{"compound": "wurtzite InN", "space_group": "P63mc", "method": "r2SCAN", "elastic stiffness c44 [GPa]": 50.64, "νH": 0.322, "estimated Vickers hardness (empirical correlation) [GPa]": 8.520, "speed of sound (longitudinal, polycrystalline) [km s⁻¹]": 5.602, "polycrystalline transverse sound velocity [km s⁻¹]": 2.868, "θD from the mean sound velocity [K]": 382.9, "lab value": "nanoindentation hardness 8.8 GPa (295 K, nanoindentation on the basal faces), Debye temperature 660 K (298 K); InN (P63mc): C44 55 GPa (film, grazing-incidence inelastic x-ray scattering)"}
{"compound": "LiIn3", "space_group": "Pm-3m", "method": "PBEsol", "remark": "without LO-TO splitting", "ω_max(Γ) [1/cm]": 258}
{"compound": "rock-salt zirconium nitride", "space_group": "Fm-3m", "system": "(001) biaxial strain, ε = -1.5%", "method": "PBEsol", "calculated band gap [eV]": 0.00, "lab value": "unstrained ZrN (Fm-3m): band gap 0 eV (a metal, no gap)"}
{"compound": "rhombohedral germanium telluride", "system": "(0001) plane strained biaxially by +3%, remaining dimensions unchanged", "method": "WC", "remark": "without LO-TO splitting", "ω_max(Γ) [1/cm]": 110, "lab value": "unstrained GeTe (rhombohedral, R3m): highest zone-centre phonon 122 cm⁻¹ (A1 mode, Raman)"}
{"compound": "HfSn3S6Se2", "space_group": "Cm", "method": "PBEsol", "average nearest-neighbor distance at the 6-coordinate Hf site [Å]": 2.578}
{"compound": "wurtzite indium phosphide", "method": "HSE06", "calculated band gap [eV]": 1.28, "lab value": "InP (P63mc): band gap 1.42 eV (nanostructure, 300 K, photoluminescence)"}
{"compound": "ordered Ga0.5Al0.5N", "space_group": "P3m1", "system": "(0001) biaxial strain, ε = +3%", "method": "PBEsol", "directionally averaged hole effective mass (harmonic mean) [m_e]": 0.565, "direction-averaged in-plane stress σip (positive for tension) [GPa]": 11.85}
{"compound": "Fe3RhN", "space_group": "Pm-3m", "system": "(111) plane strained biaxially by +1.6%, remaining dimensions unchanged", "method": "PBE", "average DOS within approximately ±0.2 eV of the Fermi level [states/eV per atom]": 1.110, "degree of spin polarisation around EF [%]": -11.86, "largest local spin magnetic moment μ_spin [μ_B]": 2.308}